Simulation summary

* WGe2SiO8 (space group Cmm2): LDA E_form -2.24 eV atom⁻¹
* Ge1 O7 Si1 Y2 (space group C2/m), uniaxial strain ε = -3% along [100]: PBEsol E_strain 4.129 meV atom⁻¹, tension-positive uniaxial stress -3.106 GPa
* Fe2 Mn1 Si1 (space group Fm-3m): PBEsol mean density of states in a window of roughly ±0.2 eV centred on EF 1.003 states/eV per atom, average electron speed at the Fermi level 1.307 10⁵ m/s, electron spin polarization in an energy window around EF 98.06 %, max. atomic spin moment ms 2.430 Bohr magnetons
* rhombohedral indium(II) selenide, uniaxial strain ε = +1.6% along [11-20]: GLLB-SC calculated energy band gap 0.68 eV; vs observed: unstrained InSe (γ, R3m): band gap 1.25 eV (single crystal, 298 K, PL peak energy, exfoliated multilayer flake about 20 nm thick, photoluminescence)
* S1 Se2 Te2 Zn5 (space group Imm2): LDA electron band mass 0.10 mₑ
* Al1 N3 Sc1 Y1 (space group P3m1): PBE calculated lowest direct band-gap energy E_dir 1.528 eV
* antimony sulfide bromide (SbSBr) (space group Pnma): r²SCAN+D3(BJ) atomic volume 26.8 Å³/atom; vs observed: volume 26.75 Å³/atom (diffraction)
* NaBiSSe (space group I41md), -1% biaxial strain in the (110) plane: PBE atomic volume 25.2 Å³/atom